Calculated properties

formula & symmetry & case & theory & cell volume per atom [Å³ per atom] & expt. \\
\hline
NbAl2 & Fddd & - & DFT (PBE) & 16.9 & - \\
WSSe & R3m & - & GFN1-xTB (tight binding) & 17.7 & - \\
W3ZrGeSi7 & I4mm & - & DFT (PBEsol) & 14.2 & - \\
CaBe2Ge2-type LaNi2As2 & - & -3.6% biaxial strain in the (001) plane & DFT (PBE) & 16.8 & - \\
periclase (MgO) & - & +1.2% biaxial strain in the (111) plane & rigid-ion Morse (force field) & 9.7 & unstrained MgO (Fm-3m): volume = 9.35 Å³/atom (300 K, diffraction) \\
RuNiAl2 & P4/mmm & +1.6% uniaxial strain along [001] & r2SCAN meta-GGA & 12.7 & - \\
Hf2Al3C4 & P63/mmc & - & PET-OMAD-S (machine-learned potential) & 11.6 & - \\
Co3RuSi8 & Cmmm & at 4 GPa & GFN1-xTB (tight binding) & 14.0 & - \\